DFT results

compound & symmetry & case & theory & remark & calculated E$_{gap}$ [eV] & measured \\
\hline
W$_{5}$Ge$_{3}$Si$_{7}$ & Fmm2 & +1.5% (001) biaxial strain & PBE & - & 0.00 & - \\
Cd2SSe & P3m1 & - & HSE06 & - & 1.67 & - \\
fluorite-type silicon dioxide & Fm$\bar{3}$m & - & HSE06@PBE & - & 3.64 & SiO2 (amorphous): band gap = 8.9 eV (approximate) \\
CaZn$_{2}$N$_{2}$ & P$\bar{3}$m1 & - & HSE06+D3(BJ) & - & 1.74 & band gap = 1.8 eV (trigonal P-3m1, powder, 300 K, diffuse reflectance) \\
SnSiC$_{2}$ & P6$_{3}$mc & ε = -1.5% along [0001], all other strain components zero & GW (G0W0@PBE) & - & 1.79 & - \\
Al$_{2}$PSb & P$\bar{4}$m2 & ε = +2.4% along [100], all other strain components zero & PBE & - & 0.52 & - \\
zinc-blende hafnium monocarbide & F$\bar{4}$3m & - & PBE0@PBE & doubtful: the step to a band edge, which was taken from another method's bands, may not hold here & 1.69 & - \\
WSSe & - & 2D slab & r²SCAN & - & 1.80 & - \\